RuOsN4 [P2/m], (1+1) SL
functional: PBEsol
K_0: 365 GPa

ZnMgO2 [P4/mmm], (3+3) SL
functional: rigid-ion Morse (force field)
K_0: 178 GPa

CaSrO2 [R-3m], (2+2) SL
functional: r2SCAN
K_0: 103 GPa

BiFe2Sr2AsN [Cm], (1+1) SL
functional: PET-OMat-S (machine-learned potential)
remark: not the ground state
K_0: 54 GPa

hexagonal ZnS
functional: HSE06
K_0: 75 GPa
measured: bulk modulus 76 GPa (single crystal)

AlMgGa2Zn4 [C2/m], (1+1) SL
functional: MACE-MPA-0 (machine-learned potential)
K_0: 57 GPa

purple plague (Al2Au)
functional: PBEsol
K_0: 115 GPa

SrLi2O2 [I41/amd]
functional: rigid-ion Morse (force field)
K_0: 61 GPa

In2SeS [P2/m], (1+1) SL
functional: SevenNet-l3i5 (machine-learned potential)
remark: doubtful: it relaxed to a cell whose proportions differ from the given one's by over 8%
K_0: 18 GPa

NiFeMn2 [Cmmm]
functional: MEAM (force field)
K_0: 155 GPa

Pd8Co2PtFe [Pm]
functional: MACE-MPA-0 (machine-learned potential)
K_0: 173 GPa

W2Pt2AlCu [P4mm], 1 + 1 superlattice
functional: MACE-MPA-0 (machine-learned potential)
K_0: 192 GPa